First-principles data

PW91+SOC run on SnSi2(110) slab (I4/mmm), film 9.4 angstroms in thickness (remark: doubtful: the k-mesh, or the interpolation on it, may be too coarse) finished: density of states N(E) averaged over approximately EF ± 0.2 eV = 0.460 states/eV per atom
SevenNet-l3i5 (machine-learned potential) run on TaNbSe8 (P422) finished: volume per atom = 23.5 A^3/atom
GGA-PBEsol run on Si2CGe (R3m) finished: density of states N(E) averaged over approximately EF ± 0.4 eV = 0.121 states/eV per atom
GGA-PBE run on TaWMo, thin film exposing the (010) face, around 14 Å in thickness, indices relative to the ordered structure's axes, outermost Mo exchanged for Ti finished: density of states N(E) averaged over approximately EF ± 0.2 eV = 1.119 states/eV per atom
GGA-PBE run on VMoAs2(10-10) slab (P-3m1), film 11.4 angstroms in thickness finished: average nearest-neighbour interatomic distance = 2.469 Å, extent of the slab's atomic coordinates along the surface normal = 10.67 Å, separation of the closest pair of atoms = 2.379 Å
HSE06@PBE run on ordered Ga0.5Al0.5N(11-20) slab (P3m1), film 6.3 angstroms in thickness finished: theoretical min. direct gap = 3.394 eV
optB86b-vdW run on B19 WIr(001) slab (Pmma), film 19.4 angstroms in thickness finished: work function φ = 5.29 eV
r²SCAN run on orthorhombic BaCl2 (Pnma), neutral Ba vacancy, 24-atom cell finished: mean radial displacement of the defect's first coordination shell (positive outward) = -0.045 Å, largest atomic shift in the host crystal = 2.164 Å
PET-MAD-S 1.6 (machine-learned potential) run on AuCd-type MoIr(100) slab, film 11.1 angstroms in thickness finished: γ_surf = 2.83 J/m^2
SevenNet-l3i5+D3(BJ) (machine-learned potential) run on MgCdZnO3 (P2_1/m) finished: Hill-averaged shear modulus GH = 57.32 GPa, E_Hill = 152.4 GPa, Hill-averaged Poisson ratio = 0.329, polycrystalline longitudinal sound velocity = 5.938 km/s, transverse sound velocity vt of the polycrystalline aggregate = 2.997 km/s, Debye temperature from elastic constants = 451.9 K
GGA-PBEsol run on AlAs (Pa-3), neutral Al interstitial, 32-atom cell finished: largest atomic shift in the host crystal = 1.692 Å
MACE-MPA-0+D3(BJ) (machine-learned potential) run on corundum-type In2O3 (R-3c), neutral In vacancy, 30-atom cell, O-rich finished: formation enthalpy = 3.75 eV
PBEsol+D3 run on Au (Fm-3m), (111) surface, 11.8 Å film finished: density of states N(E) averaged over approximately EF ± 0.2 eV = 0.254 states/eV per atom
PET-OMat-S (machine-learned potential) run on NiAs-type platinum monobismuthide, point defect Pb(Bi), 1 out of 16 finished: substitutional energy = 0.11 eV
GGA-PBEsol run on Hf2ZrSnSe4Te3S, two-dimensional crystal (remark: doubtful) finished: work function φ = 5.24 eV
LDA run on ordered In0.375Ga0.625As (Amm2) finished: formation enthalpy = -0.26 eV per atom
GGA-PBEsol run on β-beryllium oxide(001) slab, film 9.4 angstroms in thickness finished: γ_surf = 1.91 J/m^2
GGA-PBE run on CdPdO2 (Pmna), (110) surface, 5.3 Å film finished: γ_surf = 0.91 J/m^2
GGA-PBEsol run on ordered HfSi0.5Sn0.5(010) slab (P2_1/m), film 7.8 angstroms in thickness finished: work function φ = 3.91 eV
GGA-PBEsol run on La3Au4Sn4 (Immm) finished: volume per atom = 24.2 A^3/atom
GGA-PBEsol run on In6Te5S, sheet (remark: doubtful: it includes the strain energy of another functional's geometry) finished: mixing enthalpy ΔH_mix with respect to InTe and InS in the same 2D structure = 7.591 meV/atom
rVV10 run on ordered Bi2S1.5Se1.5 (Pm) finished: mean spacing of neighbouring layers = 11.71 Å
r²SCAN+D4 run on BiSb3Te6 (Pm), two-dimensional crystal, 2 ML finished: theoretical band gap Eg = 0.58 eV [expt.: bulk BiSb3Te6 (alloy, R-3m): band gap 0.17 eV (FTIR absorption edge)]
SCAN run on ordered Si0.75Ge0.25O2 (C2), neutral point defect Li(i), calculated in a cell of 24 atoms finished: net magnetic moment of the simulation cell (spin only) = 1 μ_B, largest on-site spin moment = 0.226 μ_B